Computed values

| Formula | Symmetry | Case | Functional | Average volume per atom [A^3/atom] | experimental value |
|---|---|---|---|---|---|
| HfCuNi | #107 | - | r²SCAN+rVV10 | 14 | - |
| scheelite-type ScVO4 | #88 | -0.75% (001) biaxial strain | r²SCAN+rVV10 | 10 | unstrained ScVO4 (I41/amd): volume = 11.79 Å³/atom (296 K, diffraction) |